Simulation summary

PBEsol run on Rb₄BrCl₃ (Pm3̄m) finished: ρ = 3.011 g/cm³, avg. NN distance rNN = 3.314 Å, a-axis length = 6.629 Å, average distance from Cl to its 6 nearest neighbors = 3.314 Å, average distance from Br to its 6 nearest neighbors = 3.314 Å
PBEsol run on zinc-blende InP (F-43m), +2.4% uniaxial strain along [110] finished: ρ = 4.731 g/cm³, avg. NN distance rNN = 2.545 Å, minimum first-shell coordination distance d_min of P = 2.545 Å, first-shell P bond distance (max.) = 2.560 Å, average strain perpendicular to the loading direction = -0.683 %; vs observed: unstrained InP (cubic -43m, F-43m): density = 4787 kg/m³
PBEsol run on HfZrSi2O8 (I-4m2) finished: ρ = 5.811 g/cm³, avg. NN distance rNN = 1.713 Å, a-axis length = 6.590 Å, cell length c = 5.973 Å, average distance from Hf to its 8 nearest neighbors = 2.179 Å, average distance from Zr to its 8 nearest neighbors = 2.194 Å
PBEsol run on BeO (Fm-3m) finished: ρ = 3.494 g/cm³, avg. NN distance rNN = 1.811 Å, a-axis length = 3.623 Å, minimum Be–neighbor distance d_min = 1.811 Å; vs observed: BeO (P63mc): density = 2.9 g/cm³ (293 K)
PBEsol run on B2 TiOs (Pm-3m) finished: ρ = 13.78 g/cm³, avg. NN distance rNN = 2.651 Å, a-axis length = 3.061 Å, ⟨dNN⟩ (Os site, 8-fold coordination) = 2.651 Å; vs observed: a = 3.077 Å (B2)
PBEsol run on VHf₃N₄ (P4/mmm) finished: ρ = 12.31 g/cm³, avg. NN distance rNN = 2.151 Å, a-axis length = 3.131 Å, cell length c = 8.841 Å, ⟨dNN⟩ (V site, 6-fold coordination) = 2.198 Å
r2SCAN run on NbSiC (P4/nmm) finished: ρ = 6.206 g/cm³, avg. NN distance rNN = 1.968 Å, a-axis length = 3.254 Å, cell length c = 6.724 Å, mean first-shell distance at the Si site = 1.871 Å
r2SCAN run on Cs2GeCl6 (Fm-3m) finished: ρ = 3.322 g/cm³, avg. NN distance rNN = 2.615 Å, a-axis length = 10.33 Å, mean first-shell distance at the Cl site = 2.316 Å; vs observed: density = 3.45 g/cm³ ((NH4)2PtCl6 type, single crystal), a = 10.21 Å